compound & space group & experiment & functional & volume [Å³ per atom] \\
\hline
Pd4Ni3 & No. 166 & - & r2SCAN & 13.4 \\
VMnS3 & No. 11 & - & r2SCAN & 17.6 \\
CoLiN & No. 62 & - & r2SCAN & 10.1 \\
Ge2Te3 & No. 162 & - & r²SCAN+U+rVV10 & 29.5 \\
HfY2N3 & No. 164 & - & r2SCAN & 13.4 \\
NiGd2As2 & No. 194 & - & PBEsol & 20.5 \\
ecandrewsite (TiZnO3) & - & - & PBE0 & 10.3 \\
InNi2Y4B6 & No. 166 & - & r2SCAN & 14.4 \\
Zr2PbSi3 & Pmmn & - & r2SCAN & 19.1 \\
berthierite (FeSb2S4) & No. 62 & volume 21.65 Å³/atom (diffraction) & r2SCAN & 22.4 \\
Nb5ZrC4 & No. 12 & - & r2SCAN & 13.5 \\
SrO2 & Immm & SrO2 (I4/mmm): volume 13.76 Å³/atom (diffraction) & r2SCAN & 15.2 \\
GaSc2Ge & No. 38 & - & r2SCAN & 19.4 \\
BeCdSi2N4 & No. 82 & - & r2SCAN & 10.1 \\
MoCa3O6 & No. 14 & - & r2SCAN & 12.8 \\
Rh3SmC & No. 221 & - & r2SCAN & 14.6 \\